Computed values

When CsGeB3O7 (Pna21) is calculated with r²SCAN, the energy required to separate the solid into free neutral atoms is 5.99 eV per atom.
When CeRhAs (Pnma) is calculated with MS2, the elastic constant C33 is 230 GPa, the elastic constant C44 is 57.7 GPa and the elastic constant C66 is 47.9 GPa.
We ran B3LYP on lacunar spinel GaMo₄S₈ (F4̄3m) and found that its calculated electronic band gap is 1.3 eV.
We ran revTPSS on rock salt MgS and found that its calculated electronic band gap is 3.0 eV.
We ran HSE06+D3 on LiCa3OsO6 (R-3c) and found that its calculated electronic band gap is 2.7 eV.
We ran vdW-DF3-opt2 on B2 RuAl (Pm-3m) and found that its lattice constant a is 2.988 Å. In experiments on RuAl (Pm-3m), a = 2.992 Å (diffraction).
We ran revPBE+D3 on cubic Laves phase ZrV₂ and found that its atomic volume is 16 A^3/atom. Measurements on ZrV2 (Fd-3m) find a volume of 17.15 Å³/atom (diffraction).
When MnIrSn (F-43m) is calculated with PET-OMATPES (a learned potential that was trained on r2SCAN), at its own relaxed structure and not DFT's, the atomic volume is 19 A^3/atom. As measured, it has a volume of 19.69 Å³/atom (diffraction).
We ran G0W0 and the Wannier-Mott model, for the lowest exciton, which may be dark or indirect on CaZn2N2 (P-3m1) (on the r2SCAN structure) (remark: with the binding by the Wannier–Mott model) and found that its calculated optical band gap is 1.90 eV. Measurements on CaZn2N2 (P-3m1) find a band gap of 1.92 eV (trigonal, isostructural to CaMg2N2, ceramic, 300 K, photoluminescence).
We ran PBE0 on orthorhombic SrH₂ and found that its atomic volume is 15 A^3/atom. Measurements on it find a volume of 14.93 Å³/atom (293 K, diffraction).
When orthorhombic PdGe is calculated with r2SCAN+rVV10, the lattice constant a is 5.743 Å, the lattice constant b is 3.556 Å and the unit-cell parameter c is 6.245 Å. When PdGe (Pnma) is measured, a = 5.782, b = 3.481, c = 6.259 Å (diffraction, on the paper's own axes).
We ran vdW-DF2 on cubic BaSnO₃ and found that its lattice constant a is 4.255 Å. When it is measured, a = 4.1 Å (perovskite).
When L12 Pd3Sn (Pm-3m) is calculated with MS2, the lattice constant a is 3.989 Å. In the lab, it shows a = 3.978 Å (ordered Cu3Au type).
We ran G0W0 from r2SCAN on spinel CdFe₂O₄ (Fd3̄m) (using the r2SCAN+U-optimized structure) and found that its calculated minimum direct band gap is 2.84 eV. In experiments on CdFe2O4 (alloy, Fd-3m), the smallest direct gap is 2.1 eV (film, 130 nm, optical absorption).
When Li₂ZnGe (F4̄3m) is calculated with r2SCAN+D4, the lattice constant a is 6.075 Å. When it is measured, a = 6.14 Å.
When In₄(P₂S₆)₃ (P2₁/c) is calculated with RPBE (remark: it relaxed far from the starting structure), the atomic volume is 30 A^3/atom. Experiment gives In4(P2S6)3 (P21/c) a volume of 22.39 Å³/atom (diffraction).
We ran MACE-MPA-0 (a learned potential that was trained on PBE), at its own relaxed structure and not DFT's on karrooite (MgTi2O5) (Cmcm) and found that its atomic volume is 12 A^3/atom. In the lab, it shows a volume of 11.37 Å³/atom (diffraction).
When Pb4Ga4GeS12 (P-421c) is calculated with r²SCAN, the energy required to separate the solid into free neutral atoms is 3.67 eV per atom.
We ran RPBE, Reuss's bound, as under hydrostatic pressure on δ-AlO(OH) (Pmn2₁) and found that its bulk modulus K is 115 GPa. Experimentally, it has a bulk modulus of 162.9 GPa (single crystal, Brillouin scattering).
When rock salt ThS is calculated with vdW-DF2, the lattice constant a is 5.885 Å. In the lab, ThS (Fm-3m) shows a = 5.68 Å (rock-salt).
We ran revPBE on C15 ZrMo₂ (Fd3̄m) and found that its atomic volume is 19 A^3/atom. In the lab, it shows a volume of 18.36 Å³/atom (diffraction).
When L12 Cu₃Au (Pm3̄m) is calculated with r2SCAN+rVV10, the energy required to separate the solid into free neutral atoms is 4.09 eV per atom.
When Sr₂CuO₂Br₂ (I4/mmm) is calculated with r2SCANh, the spin moment per Cu atom is 0.62 Bohr magnetons.
When Bi₄O₃(BO₃)₂ (P2₁/c) is calculated with BLYP (remark: of the electrons alone, at long wavelengths), the real part of the refractive index is 2.29 and the birefringence magnitude is 0.0697.